Simulation summary

r2SCAN+rVV10 predicts that a neutral Ir-on-Rh antisite in IrRh4Al5 (space group P4/m) (30-atom cell, from the pure elements) (remark: doubtful: it includes the strain energy of another functional's geometry) has a defect formation enthalpy ΔH$_{f}$ of 0.21 eV.
DFT (r2SCAN) gives the (11-20) SnCu$_{2}$Ag surface (space group P-6m2, hexagonal) (8.1 Å film) (remark: doubtful: the cells may differ in a second way, such as a distortion that only some of them made, so their differences needn't come from the stated change) a density of states N(E) averaged over approximately E$_{F}$ ± 0.2 eV of 0.255 states/eV per atom.
MACE-MPA-0 (machine-learned potential) gives B33 NiZr (space group Cmcm, orthorhombic) a volume per atom of 16.8 Å³ per atom. Experimentally, it has a volume of 16.65 Å³/atom (diffraction).
DFT-PBEsol gives P substituting for O (site 4 of 4) in CuGaW2O8 (space group P2) (1 in 16) a calculated E$_{gap}$ (HOMO-LUMO) of 0.000 eV.
DFT-PBEsol predicts that Ga on the Ge site in germanium nitride (space group I-43d, cubic) (1 in 12) has a length of lattice vector a of 6.827 Å, an average distance from the dopant site to its 4 nearest neighbors of 1.907 Å and a relative change in volume per atom of 0.837 %.
DFT (r2SCAN) predicts that the (10-10) surface of dhcp K (space group P63/mmc) (4.1 Å film) (remark: doubtful: it includes the strain energy of another functional's geometry) has a γ$_{surf}$ of 0.12 J/m2. In experiments on K (bcc, Im-3m), the mean surface energy is 0.149 J/m².
PBE0@PBE predicts that 4H-SnS2 (space group P63mc) has a calculated bandgap energy of 2.62 eV. Experiment gives it a band gap of 2.22 eV (4-layer polytype, optical absorption).
RPBE predicts that the (0 1 0) monoclinic hafnium oxide surface (space group P2$_{1}$/c, monoclinic) (10.4 Å film) (remark: doubtful: it includes the strain energy of another functional's geometry) has a γ$_{surf}$ of 2.25 J/m2.